DFT results

* HoAu3 (space group Pmmn): r²SCAN atomic volume 19.5 Å³/atom [experiment: volume 19.13 Å³/atom (diffraction)]
* Rb3CeAc2Te6 (rubidium cerium actinium telluride) (space group C2/m, no. 12): r2SCAN+rVV10 atomic volume 41.9 Å³/atom
* Na2BaCaBr6 (sodium barium calcium bromide) (space group R3, no. 146): r2SCAN+rVV10 atomic volume 32.7 Å³/atom
* K4CdV5O15Cl (space group P4): r²SCAN atomic volume 17.0 Å³/atom [experiment: volume 16.97 Å³/atom (diffraction)]
* LaMgRh2Si2 (space group P-3m1): r²SCAN atomic volume 18.1 Å³/atom
* Cl2F2K2Ni (space group C2/m, no. 12): r2SCAN+U atomic volume 20.2 Å³/atom
* Rb2CdPu3O12 (space group P-1): r2SCAN+U atomic volume 18.1 Å³/atom
* Y-Sc-Ag compound YScAg4 (space group P4/mmm, no. 123): r²SCAN atomic volume 19.9 Å³/atom
* Fe6Ti4O15 (space group P-1): r2SCAN+U atomic volume 10.5 Å³/atom
* Li8Sb2Te (space group Immm, no. 71): r²SCAN atomic volume 19.2 Å³/atom
* BS4Sc5 (space group I4/m, no. 87): r²SCAN atomic volume 17.3 Å³/atom
* Cu2SSe2Zr (space group C2/m, no. 12): r²SCAN atomic volume 20.8 Å³/atom
* Y-Cu-Al compound Y2CuAl8 (space group P4/mmm, no. 123): r²SCAN atomic volume 18.2 Å³/atom
* BCa2Ni6Si (space group R-3m, no. 166): r²SCAN atomic volume 14.0 Å³/atom
* Yb2PtGe6 (ytterbium platinum germanide) (space group Amm2, no. 38): r²SCAN atomic volume 20.2 Å³/atom
* CN3O2Ti6 (space group C2/m, no. 12): r²SCAN atomic volume 9.7 Å³/atom